trigonal ordered Hg0.5Zn0.5Se (space group P3m1, #156) by PBE (remark: doubtful) -> elastic constant C44 15.83 GPa, Poisson's ratio (Hill average) 0.337, longitudinal speed of sound in a polycrystal 3.288 km/s, transverse speed of sound in a polycrystal 1.628 km/s, elastic Debye temperature 181.2 K
brownmillerite In2Sr2O5 (space group Ima2, #46), uniaxial ε_[001] = -3%, ε⊥ = 0 by LDA -> calculated band gap 0.8 eV
orthorhombic CSe2 (carbon diselenide) (space group Ima2, #46) by PBEsol -> energy of formation 0.8 eV per atom
tetragonal CdK2F2Cl2 (space group P4/mmm, #123) by LDA -> calculated band gap 3.1 eV
orthorhombic CuPt3 (space group Pmmm, #47), -1.2% [001] uniaxial strain by PBE -> density of states within about 0.2 eV of the Fermi level 1.352 states/eV per atom, mean Fermi velocity 2.704 10⁵ m/s, energy relative to the unstrained cell 1.529 meV/atom
CrB-type vanadium monoboride, +1.5% equibiaxial strain in (001) by PET-OMat-S (machine-learned potential) -> energy relative to the unstrained cell 7.898 meV/atom, mean in-plane stress, positive in tension 8.960 GPa
orthorhombic ordered Sn0.5Ge0.5O2 (space group Cmmm, #65), uniaxial ε_[001] = +3%, ε⊥ = 0 by PBEsol -> energy relative to the unstrained cell 12.39 meV/atom, uniaxial stress, positive in tension 12.19 GPa
ZnTe (space group P63mc) by LDA (remark: without LO-TO splitting) -> top optical phonon 218 cm⁻¹ [observed: ZnTe (zinc blende, F-43m): highest zone-centre phonon = 177 cm⁻¹ (single crystal, 300 K, off-resonance Raman)]
CsSbF6 (space group R-3) by PBE (remark: without LO-TO splitting) -> top optical phonon 593 cm⁻¹
KSrCO3F (space group P-6m2) by PBE -> mean electron mass 0.62 electron masses
rhombohedral ordered In0.4Ga0.6P (space group R3m, #160), -2.25% equibiaxial strain in (0001) by PBEsol -> lattice constant a 3.879 Å, lattice constant c 49.42 Å, density 4.592 g/cm³, mean distance to the nearest neighbour 2.374 Å, shortest distance from In to its first shell of neighbours 2.464 Å, longest distance from In to its first shell of neighbours 2.534 Å
hexagonal Co6LiP4 (space group P-6m2, #187) by PBE -> energy of formation -0.6 eV per atom
monoclinic SnCSe4 (space group C2, #5), under 7.5 GPa pressure by TPSS -> density of states within about 0.4 eV of the Fermi level 0.392 states/eV per atom
L12 Ni3Pt (space group Pm-3m, #221), under 6 GPa pressure by PET-OMat-S (machine-learned potential) -> volume 12 Å³ per atom
tetragonal TaAlCa2O6 (space group P4/mmm, #123) by SevenNet-l3i5 (machine-learned potential) -> lowest optical phonon at the zone centre (negative if imaginary) -60.00 cm⁻¹
SnS (tin monosulfide), atomically thin sheet, biaxial in-plane strain ε = -1.5% by LDA -> ionization potential 4.6 eV